sodium molybdate (Na$_{2}$MoO$_{4}$) [#227] was studied in r²SCAN+rVV10, where its mean atomic volume equals 13 Å³ per atom. As measured, Na2MoO4 (Fd-3m) has a volume of 13.50 Å³/atom (298 K, diffraction).
Within DFT (PBEsol), monazite-type strontium selenate is found to have a mean atomic volume of 14 Å³ per atom. When SrSeO4 (P21/c) is measured, the volume is 14.52 Å³/atom (diffraction).
LiCaAlF6 [P-31c] was studied in HSEsol, where its mean atomic volume equals 11 Å³ per atom. Experiment gives LiCaAlF6 (P-31c) a volume of 11.63 Å³/atom (diffraction).
VNaSi$_{2}$O$_{6}$ [#15] was studied in optB86b-vdW, where its mean atomic volume equals 11 Å³ per atom. When it is measured, the volume is 10.70 Å³/atom (diffraction).
Within HSEsol, L12 Rh$_{3}$Zr [#221] is found to have a mean atomic volume of 15 Å³ per atom. Experiment gives it a volume of 15.14 Å³/atom (diffraction).
Fe3C-type Pd$_{3}$Si was studied in r²SCAN0, where its mean atomic volume equals 14 Å³ per atom.
Within r²SCAN+rVV10, double perovskite Cs2NaFeCl6 [Fm-3m] is found to have a mean atomic volume of 27 Å³ per atom. Measurements on it find a volume of 27.64 Å³/atom (300 K, diffraction).
Within HSE06+D3, SnCu$_{2}$Tl$_{2}$S$_{4}$ [#72] is found to have a mean atomic volume of 22 Å³ per atom. When it is measured, the volume is 22.58 Å³/atom (175 K, diffraction).